Formula & Space group & Case & Theory & Remark & Mean atomic volume [A^3/atom] & measured \\
\hline
delafossite AgInO2 & - & -2% biaxial strain in the (11-20) plane & GAM & - & 15.5 & unstrained AgInO2 (R-3m): volume = 14.63 Å³/atom (diffraction) \\
TaTe2 & Fmm2 & - & rVV10 & - & 28.5 & TaTe2 (C2/m): volume = 26.32 Å³/atom (diffraction) \\
ReMoP2 & P63/mmc & - & PET-OMat-S (machine-learned potential) & - & 14.4 & - \\
LaInS2 & R-3m & - & DFT-PBEsol & - & 27.6 & - \\
Mg5Cu3 & Cmmm & - & DFT-r2SCAN & - & 16.6 & - \\
WSn2S6 & C2/m & - & r²SCAN+rVV10 & - & 22.3 & - \\
Nb2Co4Si3 & P-3m1 & - & DFT (LDA) & - & 12.3 & - \\
TiNBr & R-3m & - & SCAN+rVV10 & - & 16.1 & TiNBr (Pmmn): volume = 18.26 Å³/atom (diffraction) \\
RuTi2O6 & P312 & -1.5% biaxial strain in the (0001) plane & DFT-r2SCAN & - & 10.2 & - \\
ordered Cd0.5Zn0.5Se0.75Te0.25 & C2 & -0.5% biaxial strain in the (001) plane & DFT-HSE06 & - & 27.2 & - \\
SnTiMoSe6 & P3m1 & - & r²SCAN+rVV10 & - & 22.9 & - \\
Cu2ZnSnS4 & I-42m & +2.25% uniaxial strain along [110] & MACE-MPA-0+D3(BJ) (machine-learned potential) & - & 19.7 & unstrained Cu2ZnSnS4 (I-4): volume = 20.02 Å³/atom (293 K, diffraction) \\
In3Al3P4As2 & P3m1 & +3% biaxial strain in the (0001) plane & DFT-PBEsol & - & 24.7 & - \\
C12H24MnN6O2S4 & P21/c & at 4 GPa & r²SCAN+rVV10 & - & 8.7 & C12H24MnN6O2S4 (P21/c) at ambient pressure: volume = 10.80 Å³/atom (200 K, diffraction) \\
Fe6GaGe & P4/mmm & - & WC & - & 11.6 & - \\
CoV & Pm-3m & +0.5% uniaxial strain along [110] & DFT-PBEsol & - & 11.7 & - \\
Hf3VCo4 & P4/mmm & -2% biaxial strain in the (001) plane & DFT-r2SCAN & doubtful & 14.6 & - \\
V2AlC MAX phase & - & +0.75% biaxial strain in the (10-10) plane & DFT-PBEsol & - & 11.8 & - \\
Zn4ScAlO7 & P63/mmc & - & DFT-r2SCAN & - & 11.3 & - \\
CdGd3O & R-3m & -2% uniaxial strain along [0001] & DFT-PBEsol & - & 21.5 & - \\
Na4CdAs2 & R-3m & -1.2% biaxial strain in the (0001) plane & DFT-PBEsol & - & 27.5 & - \\
C12H8O2S & C2/c & - & rVV10 & - & 10.3 & volume = 10.61 Å³/atom (173 K, diffraction) \\
SrCuGe3 & I4mm & - & DFT-r2SCAN & - & 19.9 & - \\
NbMnGaC & P-6m2 & - & DFT-PBEsol & - & 12.5 & - \\